Calculations on Mn2 Mo1 N1 (R3m, #160) with HISS yield a calculated energy band gap of 0.0 eV.

Calculations on Ga1 La1 O1 (P4/nmm, #129) with r2SCAN yield a near-Fermi-level density of states (DOS, window half-width ≈ 0.2 eV) of 0.510 states/eV per atom.

With HSE06, we obtain for Al$_2$S$_3$ (aluminum sulfide) (I4$_1$md, #109) (on the lattice of Al2Se3) a bulk modulus B of 22 GPa.

With r²SCAN+SOC, we obtain for Ga4 Hf1 Zr1 (P6/mmm, #191) an enthalpy of formation of -0.5 eV/atom.

Calculations on hübnerite (manganese tungstate) with PBEsol yield a V/N of 11 Å^3/atom. When it is measured, the volume is 11.53 Å³/atom (diffraction).

Calculations on Co7 Ir1 (Fm-3m, #225) with r2SCAN yield a magnetic moment per atom of 1.8 μB/atom.

Calculations on Al1 Ni1 Ti6 (Pm-3, #200) with r2SCAN yield a near-Fermi-level density of states (DOS, window half-width ≈ 0.2 eV) of 1.258 states/eV per atom.

Calculations on RaCrS2 (P4/nmm) (+4.5% biaxial strain in the (001) plane, other dimensions held) with PBEsol yield a magnetic moment per atom of 1.0 μB/atom.

Calculations on C$_{10}$H$_{20}$MgO$_{12}$ (P-1, #2) with HSE06+D3(BJ) yield a V/N of 9 Å^3/atom. Measurements on C10H20MgO12 (P-1) find a volume of 8.84 Å³/atom (296 K, diffraction).

With r2SCAN, we obtain for Ti3VAl2N2 (P3m1) a near-Fermi-level density of states (DOS, window half-width ≈ 0.4 eV) of 0.485 states/eV per atom.

Calculations on BaIrPtO6 (P312) (+1% biaxial strain in the (0001) plane, other dimensions held) with r2SCAN yield a magnetic moment per atom of 0.3 μB/atom.

With LDA, we obtain for Re1 S1 Se1 (Cm, #8) a near-Fermi-level density of states (DOS, window half-width ≈ 0.2 eV) of 0.398 states/eV per atom.

Calculations on C14H4Se12 (P-1) with HSE06+D3(BJ) yield an effective mass of electrons of 2.27 m_0.

Calculations on Mo1 Ta2 Ti1 (P4/mmm, #123) with WC yield a calculated energy band gap of 0.0 eV.

Calculations on Si2 Sn1 (I4/mmm, #139) with PET-OMat-S (machine-learned potential) yield a ΔE relative to C2/m of 61.33 meV per atom.

Calculations on Al1 In1 Mg1 O6 Si1 (R3, #146) with BEEF-vdW yield an enthalpy of formation of -2.5 eV/atom.

With r2SCAN, we obtain for La2Au6Al (P-3m1) a unit-cell parameter a of 6.366 Å, a lattice parameter c of 5.560 Å, a ρ$_{calc}$ of 12.65 g/cm³ and an average distance from each atom to its closest neighbor of 2.732 Å.

Calculations on Ge1 Ru3 (Fm-3m, #225) with MACE-MPA-0 (machine-learned potential) yield a V/N of 14 Å^3/atom.

Calculations on La2 O2 Sc1 (I4/mmm, #139) with MACE-MPA-0 (machine-learned potential) (remark: doubtful: it relaxed to a cell whose proportions differ from the given one's by over 8%) yield a C$_{44}$ of 3.70 GPa and a polycrystalline Poisson's ratio ν (Hill average) of 0.344.

With PET-OMat-S (machine-learned potential), we obtain for Ga1 La2 Ru2 Si1 (P4mm, #99) a C$_{44}$ of 14.44 GPa, a polycrystalline Poisson's ratio ν (Hill average) of 0.281, a polycrystalline longitudinal elastic wave velocity v$_l$ of 3.649 km s⁻¹, a polycrystalline transverse sound velocity of 2.014 km s⁻¹ and an elastic-constant Debye temperature T$_D$ of 237.1 K.

Calculations on Cu1 In3 Sb2 Se2 (P-4m2, #115) with PET-OMAD-S (machine-learned potential) yield a lowest zone-centre optic mode frequency (negative when imaginary) of 31.29 cm-1.

With sX-LDA, we obtain for C$_{18}$H$_{18}$Br$_2$N$_2$O$_2$ (P-1, #2) (at 1 GPa) a calculated energy band gap of 3.9 eV.

Calculations on Ga1 In1 Mo2 O8 (Imm2, #44) (at 5 GPa) with r2SCAN yield a V/N of 11 Å^3/atom.

With PBEsol+SOC, we obtain for Mn2OsSi (F-43m) a magnetic moment per atom of 0.5 μB/atom.

With PBEsol, we obtain for Co5 Pt2 (C2/m, #12) a ρ$_{calc}$ of 13.58 g/cm³, an average distance from each atom to its closest neighbor of 2.529 Å, a unit-cell parameter a of 8.131 Å, a unit cell dimension b of 3.611 Å, a lattice parameter c of 5.767 Å and an angle β between the conventional lattice vectors a and c of 98.44 deg.

With PET-OMat-S (machine-learned potential), we obtain for Bi5 In1 Sr2 (I4/mmm, #139) an enthalpy of formation of -0.4 eV/atom.

With MACE-MPA-0 (machine-learned potential), we obtain for Ti2ScN (R3m) a C$_{44}$ of 38.93 GPa, a polycrystalline Poisson's ratio ν (Hill average) of 0.288, a polycrystalline longitudinal elastic wave velocity v$_l$ of 7.086 km s⁻¹, a polycrystalline transverse sound velocity of 3.865 km s⁻¹ and an elastic-constant Debye temperature T$_D$ of 521.6 K.

Calculations on Cu1 Nb5 (P4/mmm, #123) with BEEF-vdW yield a V/N of 17 Å^3/atom.

Calculations on SiO$_2$ (silica) (P6$_3$22, #182) (-1.6% uniaxial strain along [11-20]) with Vashishta (force field) yield a strain energy of 0.654 meV per atom and a stress along the uniaxial loading direction (positive for tension) of -0.839 GPa.

Calculations on Al1 Fe3 Pt12 (P4/mmm, #123) (+2.25% biaxial strain in the (001) plane, other dimensions held) with HSE06 yield a calculated energy band gap of 0.0 eV.

Calculations on F6 Mn1 Pb1 Zn1 (P312, #149) with rSCAN yield an effective mass of electrons of 0.61 m_0.

Calculations on tetragonal strontium hafnate (I4/mcm, #140) with HSE06 yield a V/N of 14 Å^3/atom.